Simulation summary

C₂₄H₁₅F₆O₈PS₈ (space group P1̄, triclinic)
functional: r2SCAN+D3(BJ)
energy of formation: -0.5 eV/atom

chalcopyrite AGS, (110) in-plane biaxial strain of +1.6%
functional: PBEsol
volume: 21 Å³/atom
lab value: unstrained AgGaS2 (I-42d): volume = 21.15 Å³/atom (diffraction)

TaMoCo4 (space group P-3m1)
functional: rMGGAC
net moment: 1.3 μB/atom

C₂GaMo₄P (space group P6̄m2, hexagonal)
functional: SCAN
density of states within about 0.2 eV of the Fermi level: 0.556 states/eV per atom

CoNb₂NiSi₂ (space group R3̄m, rhombohedral)
functional: AM05
remark: doubtful: it includes the strain energy of another functional's geometry
energy of formation: -0.1 eV/atom

RuSiZr (space group Pnma, orthorhombic)
functional: BEEF-vdW
volume: 16 Å³/atom
lab value: RuSiZr (P-62m): volume = 15.78 Å³/atom (diffraction)

ordered Hf₂Fe₂CoRhAl₀.₅In₁.₅ (space group Fmm2, orthorhombic)
functional: PET-OMat-S (machine-learned potential)
lowest optical phonon at the zone centre (negative if imaginary): 96.58 cm⁻¹

Ba3CaO4 (space group Cmmm)
functional: LDA
mean electron mass: 0.51 m_e

GaY (space group Cmcm, orthorhombic)
functional: HSE06
density of states within about 0.2 eV of the Fermi level: 0.590 states/eV per atom
mean Fermi velocity: 3.126 10⁵ m/s
shear modulus (Hill average): 50.79 GPa
Young's modulus (Hill average): 122.7 GPa
Poisson's ratio (Hill average): 0.208
longitudinal speed of sound in a polycrystal: 5.022 km/s

C40 NbSi2 (space group P6222), +3% biaxial strain in the (10-10) plane
functional: PBEsol
density of states within about 0.2 eV of the Fermi level: 0.427 states/eV per atom
energy relative to the unstrained cell: 35.10 meV/atom
mean in-plane stress, positive in tension: 12.45 GPa

CoMgMnPt (space group F4̄3m, cubic), constrained to the MgMnRhPt lattice
functional: HSE06
calculated band gap: 0.0 eV

B₄CrMgMn₂ (space group Pmmm, orthorhombic)
functional: rVV10
density of states within about 0.2 eV of the Fermi level: 0.451 states/eV per atom

iron thioindate (space group I4̄, tetragonal)
functional: PBEsol+DMFT
calculated band gap: 0.7 eV
lab value: FeIn2S4 (alloy, Fd-3m): band gap = 1.46 eV (20 K, optical transmission)

CaCuP (space group Amm2, orthorhombic)
functional: PET-OMat-S (machine-learned potential)
volume: 19 Å³/atom

F₆HgV (space group R3̄, rhombohedral)
functional: MACE-MPA-0 (machine-learned potential)
volume: 16 Å³/atom

Ag₂AlPdSc₄ (space group R3̄m, rhombohedral)
functional: r2SCAN
energy of formation: -0.5 eV/atom

AuIn₂Ni₃ (space group P6/mmm, hexagonal), (0001) in-plane biaxial strain of -2.4%, no out-of-plane cell relaxation
functional: LDA
calculated band gap: 0.0 eV

YFeIrSi2 (space group I-4m2), +1% biaxial strain in the (001) plane
functional: optB86b-vdW
density of states within about 0.2 eV of the Fermi level: 0.424 states/eV per atom

NbPd (space group P4/nmm, tetragonal)
functional: HISS
remark: without LO-TO splitting
top optical phonon: 251 cm-1

Al₃As₄Ga₄Sb₃ (space group Imm2, orthorhombic)
functional: BLYP+D3(BJ)
hole mass (harmonic mean over directions): 0.096 m_e

AuInPd₄ (space group C2/m, monoclinic), (001) in-plane biaxial strain of +1.6%
functional: LDA
density of states within about 0.2 eV of the Fermi level: 0.491 states/eV per atom

ZrAu8 (space group I4/mmm)
functional: MACE-MPA-0 (machine-learned potential)
remark: without LO-TO splitting
top optical phonon: 152 cm-1

MnPd6In (space group P4/mmm)
functional: SevenNet-0 (machine-learned potential)
shear modulus (Hill average): 41.74 GPa
Young's modulus (Hill average): 114.1 GPa
elastic constant C11: 173.6 GPa
elastic constant C12: 127.8 GPa
elastic constant C13: 127.9 GPa
elastic constant C33: 173.7 GPa

BeMg₃S₄ (space group I4̄2m, tetragonal)
functional: PET-OMAD-S (machine-learned potential)
shear modulus (Hill average): 23.14 GPa
Young's modulus (Hill average): 61.88 GPa
elastic constant C11: 83.81 GPa
elastic constant C12: 53.44 GPa
elastic constant C13: 53.46 GPa
elastic constant C33: 80.80 GPa